| Compound | Space group | System | experiment | Theory | Result |
|---|---|---|---|---|---|
| monoclinic SrCO3 | P21/m | - | SrCO3 (Pnma): volume 12.76 Å³/atom (diffraction) | r²SCAN | volume 13.3 Å³ per atom |
| cubic GdRh6SnB2 | Fm-3m | - | - | r²SCAN | formation energy -0.58 eV per atom |
| rhombohedral NiMnTc2O6 | R-3 | - | - | r²SCAN+rVV10 | net magnetic moment 0.30 μB per atom |
| tetragonal LaTaO4 | I41/a | - | LaTaO4 (Cmc21): volume 13.63 Å³/atom (diffraction) | PBE | volume 14.4 Å³ per atom |
| LiV2Cl6 | Pnn2 | - | - | r²SCAN | volume 20.8 Å³ per atom |
| monoclinic LuYO3 | Cm | compare: mixture | - | RPBE | volume in RPBE 13.98 Å³ per atom; formation energy in RPBE -3.321 eV per atom |
| orthorhombic BeB2C2 | Pmmn | - | - | r²SCAN | net magnetic moment 0.00 μB per atom |
| Cs2Rh3Hg2Pb5 | P-62m | - | - | r²SCAN | net magnetic moment 0.00 μB per atom |
| monoclinic NiVF8 | Pc | element: Li | - | the filling of voids (a learned potential's choice of filling) | Li atoms taken up per formula unit 1 |
| double perovskite Cs2AgAsCl6 | - | - | - | HSE06 | theoretical band gap 2.05 eV |
| monoclinic RbBiP2S6 | P21 | - | - | HSE06 | theoretical band gap 3.17 eV |
| NaRa2Cd2Bi4 | Cmce | - | - | r²SCAN+rVV10 | density 8.43 g/cm³; energy above competing phases 31 meV/atom; cohesive energy 2.50 eV/atom; states at Fermi level 0.66 per eV per atom |
| K4VSb3O12 | R-3m | - | - | r²SCAN | theoretical band gap 2.10 eV |
| rhombohedral TlBO3 | R-3c | - | - | PBE | net magnetic moment 0.00 μB per atom |
| cubic Na3TaS4 | I-43m | - | - | r²SCAN | formation energy -1.32 eV per atom |
| NiTaO4 | P2 | - | - | r²SCAN | net magnetic moment 0.00 μB per atom |
| rhombohedral P3N3Br6 | R3m | - | P3N3Br6 (Pnma): volume 26.67 Å³/atom (diffraction) | r²SCAN+D4 | volume 29.6 Å³ per atom |
| triclinic AlCrVO7 | P1 | element: Li | - | r²SCAN | mean voltage of filling it with Li 3.60 V; capacity on filling it with Li 108 mAh/g |
| triclinic CsNaSn2Se5 | P-1 | - | - | r²SCAN+rVV10 | formation energy -0.81 eV per atom |
| tetragonal MgMnN2 | I-42d | - | - | r²SCAN | formation energy -0.60 eV per atom |
| zinc-blende BN | - | - | density 3480 kg/m³ (cubic (β)), cohesive energy 6.5 eV per atom (cubic, corrected for zero-point energy) | PBE | density 3.46 g/cm³; energy above competing phases 77 meV/atom; cohesive energy 6.94 eV/atom |
| orthorhombic KI3 | Amm2 | - | KI3 (phase not stated): formation enthalpy -320.7 kJ/mol (298 K) | r²SCAN | formation energy -0.84 eV per atom |
| monoclinic Tl2PbZrSe4 | C2/c | - | - | r²SCAN+rVV10 | bulk modulus 44 GPa |
| rhombohedral Pb2PoBr2 | R-3m | - | - | rev-vdW-DF2 | net magnetic moment 0.00 μB per atom |